DFT results

Al2Si2O7 (C2/m) (on the lattice of Sc2Si2O7) was studied in HSE06, where its computed band-gap energy equals 5.41 eV.
Within PET-OMat-S (machine-learned potential), monoclinic Al1 As1 Ga2 In1 Sb3 (Pm, #6) is found to have a cell volume per atom of 30.1 Å³ per atom.
CaMg2CdO4 (Cmmm) was studied in WC, where its orientationally averaged effective hole mass (harmonic average) equals 0.875 m₀.
Within r²SCAN, rhombohedral Dy1 Na1 S2 (R-3m, #166) (+2% biaxial strain parallel to (11-20)) is found to have a cell volume per atom of 23.3 Å³ per atom.
Within r²SCAN, RbN3 (R-3m) is found to have a cell volume per atom of 23.5 Å³ per atom.
Within HSE06, trigonal As1 B4 N2 P1 (P3m1, #156) (at p = 3 GPa) (remark: doubtful) is found to have a computed smallest direct gap of 0.650 eV.
rhombohedral As2 S1 Se2 (R-3m, #166) (-3% biaxial strain parallel to (0001)) was studied in r2SCAN+D3(BJ) (remark: without LO-TO splitting), where its maximum zone-center phonon frequency (no LO-TO splitting) equals 286 cm-1.
Within SCAN+rVV10, cubic C1 Mg1 Y3 (Pm-3m, #221) is found to have an E_f of -0.32 eV per atom.
rhombohedral Ge3 Sn2 (R3m, #160) was studied in PET-OMAD-S (machine-learned potential), where its cell volume per atom equals 27.4 Å³ per atom.
orthorhombic B1 S1 (Fmm2, #42) was studied in PBEsol+D3(BJ), where its cell volume per atom equals 13.1 Å³ per atom.
tetragonal Al5 Co1 Ti1 (P4/mmm, #123) was studied in mBEEF, where its cell volume per atom equals 14.9 Å³ per atom.
monoclinic Cu2 In1 (C2/c, #15) was studied in HSE12s, where its density of states within about 0.2 eV of the Fermi energy equals 0.249 states/eV per atom.
ZnInGaS3Te (P1) was studied in PBEsol, where its average high-frequency dielectric constant equals 7.322 and its mean long-wavelength refractive index equals 2.706.
trigonal As2 K3 Na2 Rb1 (P3m1, #156) (-2% axial strain in the [11-20] direction) was studied in HSE06, where its mean strain normal to the load axis equals 0.561 %.
Within PBEsol, TaAlB4 (P6/mmm) (remark: without LO-TO splitting) is found to have a maximum zone-center phonon frequency (no LO-TO splitting) of 970 cm-1.
trigonal Ir2 Mg3 Si2 Zn1 (P3m1, #156) was studied in MS-PBEl, where its cell volume per atom equals 16.2 Å³ per atom.
orthorhombic Cu1 Sn2 (Pnnm, #58) (in the unit cell of AuSn2) was studied in AM05, where its computed band-gap energy equals 0.00 eV.
Within HSE06+D3(BJ), monoclinic S6 Sc1 Y3 (Cm, #8) is found to have a cell volume per atom of 23.0 Å³ per atom.
wurtzite CdO (+3% biaxial strain parallel to (10-10)) was studied in PBEsol (remark: without LO-TO splitting), where its maximum zone-center phonon frequency (no LO-TO splitting) equals 439 cm-1. When unstrained CdO (rocksalt, Fm-3m) is measured, the highest zone-centre phonon is 262 cm⁻¹ (infrared measurements).
triclinic Au2 Ba1 Se1 Si1 Te3 (P1, #1) (+0.8% axial strain in the [100] direction) was studied in evGW0@r2SCAN, where its computed band-gap energy equals 1.70 eV.
monoclinic S4 Se2 Sn2 Te1 (C2, #5) was studied in MS0, where its orientationally averaged effective hole mass (harmonic average) equals 0.885 m₀.
trigonal C1 Ge1 Nb1 Ti1 (P-3m1, #164) was studied in HSE06, where its cell volume per atom equals 13.6 Å³ per atom.
trigonal Ga1 I1 O6 Sn1 (P312, #149) was studied in r²SCAN, where its m_e* equals 0.41 m₀.
Within r²SCAN, Ru3CN2 (Amm2) (on the lattice of Ta3CN2) is found to have a density of states within about 0.2 eV of the Fermi energy of 0.672 states/eV per atom.